tetragonal Ga4Ta4Sc3Hf [I4mm, no. 107], ε = -4.5% along [100], all other strain components zero by HSE06 -> mean density of states in a window of roughly ±0.4 eV centred on E_F 0.502 states/eV per atom, elastic strain energy 39.25 meV atom⁻¹, tension-positive uniaxial stress -15.02 GPa
hexagonal aluminium diboride [P6/mmm, no. 191], +1% uniaxial deformation along [0001] by MACE-MPA-0 (machine-learned potential) (remark: without LO-TO splitting) -> highest Γ-point phonon frequency 644 cm-1; vs experiment: unstrained AlB2 (hexagonal AlB2-type, P6/mmm): highest zone-centre phonon 980 cm⁻¹ (Raman scattering)
NbMoCu2Al4 [P-4m2] by HSE06 -> volume 14.7 Å3/atom
CsK2Co3Se6 [C2/m] by LDA -> energy of mixing ΔE_mix (reference states: KCoSe2 and CsCoSe2, both in space group R-3m) 8.164 meV atom⁻¹
rhombohedral Ag4CaP2 [R-3m, no. 166] by r2SCAN+SOC -> volume 18.8 Å3/atom
orthorhombic AgPtTi4 [Cmmm, no. 65] by PBEsol -> Debye temperature from elastic wave velocities 340.4 K
tetragonal CuNb5 [P4/mmm, no. 123] by HSE12s -> mean density of states in a window of roughly ±0.2 eV centred on E_F 0.891 states/eV per atom
BaGeN2 [P4/nmm] by r2SCAN -> mean density of states in a window of roughly ±0.2 eV centred on E_F 0.233 states/eV per atom
rhombohedral GaLuRb2Cl6 [R-3, no. 148] by LDA (remark: doubtful: it includes the strain energy of another functional's geometry) -> formation energy -2.00 eV/atom
cubic RuNbAs [F-43m, no. 216] by r2SCAN -> formation energy -0.61 eV/atom
monoclinic CuAgC2 [C2/m, no. 12] by PBEsol -> average distance from the C site to its 2 nearest neighbors 1.971 Å
tetragonal CoRuZrSc [P4mm, no. 99], (100) plane strained biaxially by +1.2% by HSE06 -> mean density of states in a window of roughly ±0.2 eV centred on E_F 0.246 states/eV per atom, Fermi-surface average of v_F 5.240 10⁵ m/s, elastic strain energy 1.985 meV atom⁻¹, average of the two in-plane principal stresses (tension taken as positive) 3.278 GPa
Al3P2As [Pmm2] by r2SCAN -> theoretical minimum direct band gap 1.779 eV
orthorhombic Pd2ZrY [Amm2, no. 38] by BEEF-vdW (remark: doubtful: it includes the strain energy of another functional's geometry) -> formation energy -0.71 eV/atom
AlBN2 [Pm], -1% uniaxial strain along [100] by HSE06 -> theoretical minimum direct band gap 4.569 eV
tetragonal PtRu2 [I4/mmm, no. 139] by r2SCAN -> volume 14.1 Å3/atom